formula	symmetry	case	method	remark	result	observed
rhombohedral RhNiSi4 (rhodium nickel silicide)	R-3m, No. 166	(11-20) face, d_slab = 3.9 Å	DFT-HSE06	-	density of states within about 0.2 eV of the Fermi level 0.295 states/eV per atom	-
AgCN4H4	P-1	-	r2SCAN+D4	-	calculated widest gap near the Fermi level 3.113 eV; calculated gap between filled and empty levels 3.113 eV	-
cubic intermetallic CrCo3	Pm-3m, No. 221	-	HISS	doubtful: the cell isn't fully relaxed	magnetic moment 2.24 μB per atom	-
tetragonal intermetallic Ti4Co5Ag	P4/mmm, No. 123	(110) face, d_slab = 4.2 Å	DFT-r2SCAN	-	mean distance to the nearest neighbour 2.313 Å; distance between the film's outermost nuclei 2.552 Å; shortest distance between two atoms 2.198 Å	-
monoclinic Ti3Mo4RuN8 (titanium molybdenum ruthenium nitride)	Cm, No. 8	neutral missing nitrogen atom (site 5 of 8), 32 atoms/cell	DFT-r2SCAN	-	mean outward shift of the defect site's first shell of neighbours 0.031 Å; largest shift of a host atom 0.088 Å	-
rhombohedral Pd3SbO8	R-3m, No. 166	neutral antimony-on-palladium antisite defect, 24 atoms/cell	DFT-r2SCAN	-	density of states within about 0.4 eV of the Fermi level 0.438 states/eV per atom	-
tetragonal intermetallic CaMg4Pd2	P42/mnm, No. 136	-	MACE-MPA-0 (machine-learned potential)	without LO-TO splitting	highest zone-center phonon 302 cm⁻¹	-
monoclinic Al2In2AsSb3	C2, No. 5	-	DFT (LDA)	doubtful: it includes the strain energy of another functional's geometry	energy of mixing from In4AsSb3 and Al4AsSb3 in the I-42m structure 0.048 meV/atom	-
monoclinic WTi7Si5Ge3	Pm, No. 6	neutral missing germanium atom (next to 2 Ge, 2 Si, 7 Ti and 1 W), 32 atoms/cell	DFT (LDA)	-	density of states within about 0.4 eV of the Fermi level 0.731 states/eV per atom	-
θ-Al2O3	C2/m	-	DD-RSH-CAM	-	calculated widest gap near the Fermi level 8.851 eV; calculated gap between filled and empty levels 8.851 eV	band gap 7.4 eV (θ)
Hf3ZnP	Cmcm	-	BLYP	-	density of states within about 0.4 eV of the Fermi level 0.679 states/eV per atom	-
orthorhombic TaWO4 (tantalum tungsten oxide)	Pmn21, No. 31	(100) face, d_slab = 6.9 Å	DFT-PBEsol	doubtful: the cell isn't fully relaxed	calculated band gap 0.00 eV	-
Au2Cu2Sn3Bi	P3m1	(11-20) surface, 6.4 Å film	DFT-r2SCAN	-	mean distance to the nearest neighbour 2.667 Å; distance between the film's outermost nuclei 4.767 Å; shortest distance between two atoms 2.588 Å	-
ScAgO2	P63/mmc	-	DFT-HSE06	-	calculated band gap 3.58 eV	ScAgO2 (R-3m): optical gap 3.8 eV (powder, diffuse reflectance)
intermetallic IrRh2In3	-	film with its surfaces parallel to the (010) planes, approx. thickness: 13 Å, orientation: {110} (parent cubic basis), substitution: Tl for outermost In	DFT-r2SCAN	-	density of states within about 0.2 eV of the Fermi level 0.477 states/eV per atom	-
tetragonal ScMnFe2C (scandium manganese iron carbide)	P4/mmm, No. 123	-	DFT-PBEsol	-	mean distance from Fe to its 2 nearest neighbours 1.912 Å	-
triclinic intermetallic Ca3Au8Sn3	P-1, No. 2	neutral tin-on-calcium antisite defect (next to 12 Au and 4 Sn), 28 atoms/cell	DFT (LDA)	-	density of states within about 0.4 eV of the Fermi level 0.384 states/eV per atom	-
monoclinic intermetallic RuCu5	C2/m, No. 12	(100) face, d_slab = 11.5 Å	optB88-vdW	-	calculated band gap 0.00 eV	-
tetragonal intermetallic V2W	I4/mmm, No. 139	-	DFT-r2SCAN	-	density of states within about 0.4 eV of the Fermi level 1.174 states/eV per atom	-
trigonal Li3LaAs2 (lithium lanthanum arsenide)	P-3m1, No. 164	(10-10) face, d_slab = 18.7 Å	vdW-DF2	-	ionization energy 4.33 eV	-
monoclinic TaSnS4 (tantalum tin sulfide)	C2/m, No. 12	2D sheet, 1-layer slab	HSE06+D3(BJ)	doubtful: it includes the strain energy of another functional's geometry	formation energy -0.69 eV per atom	-
cubic intermetallic VMnRuCo	F-43m, No. 216	-	DFT (LDA)	-	density of states within about 0.2 eV of the Fermi level 0.697 states/eV per atom; mean Fermi velocity 2.535 10⁵ m/s; spin polarisation near the Fermi level 40.35 %; largest spin moment on one atom 3.151 μB	-
Pt5GaP	P4/mmm	neutral Pt interstitial, 28-atom cell, from the pure elements	MS-PBEl	doubtful: it includes the strain energy of another functional's geometry	formation energy 2.91 eV	-
cubic BaPd3O4 (barium palladium oxide)	Pm-3n, No. 223	-	DFT-r2SCAN	-	volume 13.3 Å³ per atom	-